Calculated properties

At the PBEsol+SOC level, KYNiCl6 (P312) shows a net magnetic moment μ of 0.22 μ_B/atom.
At the r²SCAN level, Mo₄Rh₈Co₃Ni (Cm, #8) (+2% biaxial strain in the (010) plane) shows a net magnetic moment μ of 0.28 μ_B/atom.
According to rigid-ion Morse (force field), pseudobrookite-type MgTi₂O₅ has a V/N of 11.7 Å^3/atom. When it is measured, the volume is 11.37 Å³/atom (diffraction).
According to r²SCAN, MgIr₂N₆ (Cmmm, #65) has a V/N of 11.4 Å^3/atom.
According to GGA-PBEsol, a sheet of ordered HfSe₀.₇₅Te₁.₂₅ (+0.75% biaxial strain in its plane) has a work function φ of 4.78 eV.
According to HISS, KRb₃Li₄Te₄ (I4mm, #107) (-1.5% biaxial strain in the (001) plane, other dimensions held) has an electron effective mass m* of 0.26 m₀.
At the rev-vdW-DF2 level, TaNb₂MoCo₈ (P3m1, #156) shows a net magnetic moment μ of 0.12 μ_B/atom.
According to TASK, ZrNb₂MoGe₄ (R-3m, #166) has a calculated energy band gap of 0.00 eV.
According to HSE, Sr₃Ag₂Zn₂Sb₄ (P-3m1, #164) (+6.75% shear strain between [1-100] and [0001]) has an electronic density of states near the Fermi level (within about 0.4 eV) of 0.030 states/eV per atom.
According to GGA-PBEsol, Cu2ZnGeSe4 (Pmn21) (-0.8% biaxial strain in the (100) plane) has a V/N of 21.3 Å^3/atom. When unstrained Cu2ZnGeSe4 (I-42m) is measured, the volume is 21.73 Å³/atom (diffraction).
According to PBEsol0, AgNa₂Cl₃ (P-3m1, #164) has a lowest zone-center optical phonon frequency (negative if imaginary) of 67.60 cm^-1.
According to LDA, ordered Ta₀.₅Nb₀.₅C (P-6m2, #187) has a calculated energy band gap of 0.00 eV.
According to LDA, BNH₂ (P4₃2₁2, #96) (at 1.5 GPa) has a directional harmonic mean hole mass ⟨1/mh*⟩⁻¹ of 8.683 m₀.
According to LDA, NiCuZn₂Se₄ (I-42m, #121) has a V/N of 20.0 Å^3/atom.
At the r²SCAN level, beta-Al₂TiO₅ (+2.4% biaxial strain in the (001) plane) shows a d_max from O to its first coordination shell of 2.111 Å and a relative change in the (001) interplanar spacing of -1.772 %.
According to HSE, CrCu3 (Pm-3m) (remark: not the ground state) has an electronic density of states near the Fermi level (within about 0.2 eV) of 0.239 states/eV per atom, a spin polarization near the Fermi level of -33.52 % and a maximum local spin moment of 3.881 μ_B.
According to HSE, Cd₇Se₃Te₄ (R3m, #160) (+2.4% shear strain between [1-100] and [0001]) has a calculated smallest direct gap of 1.021 eV.
At the HISS level, C₄H₁₂I₂CuN₂₀ (P4nc, #104) shows a net magnetic moment μ of 0.03 μ_B/atom.
According to PBEsol+DMFT, Li3VS3Te (R3m) has a maximum PM-phase persistent d-shell moment of 0.050 μ_B and a highest instantaneous on-site magnetic moment of the d electrons of 1.713 μ_B.
At the HSE level, V₂MoO₈ (Cmm2, #35) (-1.5% uniaxial strain along [100]) shows a calculated energy band gap of 2.14 eV.
At the LDA level, MgTi₂O₄ (Fd-3m, #227) (-1.2% biaxial strain in the (111) plane) shows an electronic density of states near the Fermi level (within about 0.4 eV) of 0.572 states/eV per atom.
At the LDA level, Ga₇AlSe₅S₃ (P3m1, #156) (+0.75% biaxial strain in the (0001) plane) shows a calculated smallest direct gap of 0.946 eV.
At the PET-MAD-S 1.6 (machine-learned potential) level, hexagonal TaB₂ (+3.6% uniaxial strain along [11-20], other dimensions held) (remark: without LO-TO splitting) shows a maximum zone-center phonon frequency (no LO-TO splitting) of 824 cm^-1.
According to HSE, Na2Hg2CaBi2 (R-3m) (-1% biaxial strain in the (0001) plane) has an electronic density of states near the Fermi level (within about 0.2 eV) of 0.311 states/eV per atom, a strain-induced change in total energy of 1.326 meV atom⁻¹ and a ⟨σ∥⟩ (tension positive) of -0.668 GPa.